Ge5Si3 (P3m1), uniaxial [11-20] strain of -2.4%; PBEsol; unit-cell edge length a: 3.942 Å; cell parameter along the c axis: 12.98 Å; density: 4.324 g/cm^3; mean NN distance: 2.390 Å; shortest center-to-vertex distance in the Ge coordination polyhedron: 2.392 Å; largest Ge–ligand distance in the first coordination shell: 2.468 Å
fct FePt; PBEsol; unit-cell edge length a: 2.686 Å; cell parameter along the c axis: 3.717 Å; density: 15.54 g/cm^3; mean NN distance: 2.657 Å; shortest center-to-vertex distance in the Pt coordination polyhedron: 2.657 Å; largest Pt–ligand distance in the first coordination shell: 2.686 Å; vs expt.: a = 2.72, c = 3.72 Å (tetragonal, primitive tetragonal cell, X-ray powder diffraction); FePt (tetraferroplatinum, P4/mmm): density 15.07 g/cm³
CoCuAl5 intermetallic (Cm), (010) plane strained biaxially by +0.5%; PET-OMat-S (machine-learned potential); total energy per atom referenced to zero strain: 0.292 meV atom⁻¹; mean biaxial stress (tension positive): 0.677 GPa
barium zirconium titanium oxide (Ba3ZrTi2O9) (Pmm2), uniaxial [001] strain of +1%; r2SCAN; total energy per atom referenced to zero strain: 0.492 meV atom⁻¹; uniaxial stress (+ tensile, − compressive): 1.450 GPa
barium bismuth tantalum oxide (Ba2BiTaO6) (Amm2), initial space group Amm2; PBEsol; calculated energy gap: 0.5 eV; vs expt.: Ba2BiTaO6 (R-3): band gap 3.2 eV (film, 40 nm, optical absorption)
lead titanium hafnium oxide (PbTi2HfO6) (R32); PBE; net spin moment: 0.2 Bohr magnetons per atom
Cd2SeTe (P3m1); BLYP; energy relative to the R-3m phase: -204.4 meV atom⁻¹
AlB7N8 (Cm), under 4 GPa; HSE06@PBE; calculated energy gap: 3.3 eV
Rb2S (Pnma); HSE06@PBE; calculated lowest direct band-gap energy E_dir: 3.114 eV
H4MgCdO4, ultrathin sheet; HSE06@PBE; calculated lowest direct band-gap energy E_dir: 4.280 eV
WNbCSi (R3m); PBEsol; formation energy from the elements: -0.2 eV atom⁻¹
Cd5ZnS5Se (P2), uniaxial [001] strain of -1.5%; Stillinger-Weber (force field); mean atomic volume: 24 Å³ per atom
potassium indium tantalum chloride (K4InTaCl12) (R-3m); PBEsol; mean atomic volume: 28 Å³ per atom
LaRu3Si2 (P6/mmm), +2.4% biaxial strain in the (0001) plane, other dimensions held; LDA; DOS within ~0.2 eV of EF: 0.938 states/eV per atom
Fe3Pd5 intermetallic (Pmm2); MACE-MPA-0 (machine-learned potential) (remark: without LO-TO splitting); maximum zone-center phonon frequency (no LO-TO splitting): 233 cm-1
MnPtGa intermetallic (P63/mmc), under biaxial strain of -2.4% in the (0001) plane, other dimensions fixed; PBE; net spin moment: 1.1 Bohr magnetons per atom; vs expt.: unstrained MnPtGa (P63/mmc): saturation moment per atom 1.1 μB (single crystal, 2 K, SQUID-VSM magnetometry)
In2BP3 (P3m1); PBEsol; formation energy from the elements: 0.1 eV atom⁻¹
Ru4Rh2CoCuAl8 (Cmmm); vdW-DF-C09; formation energy from the elements: -0.7 eV atom⁻¹
WGe2SiO8 (Cmm2); r2SCAN; mean atomic volume: 9 Å³ per atom
Li8PbO6 (R-3); PBEsol; calculated energy gap: 2.3 eV
tungsten sulfide (WS2), ultrathin sheet; HSE06; valence band maximum below the vacuum level: 6.1 eV
indium gallium phosphide (InGaP2) (R3m), (0001) plane strained biaxially by +2%; PBE; mean atomic volume: 24 Å³ per atom
magnesium titanium oxide (MgTiO3) (R3m); PBEsol; calculated energy gap: 2.2 eV; vs expt.: MgTiO3 (geikielite, R-3): band gap 3.7 eV
hexagonal BN, uniaxial [1-100] strain of +3.6%; rev-vdW-DF2; total energy per atom referenced to zero strain: 28.57 meV atom⁻¹; uniaxial stress (+ tensile, − compressive): 28.18 GPa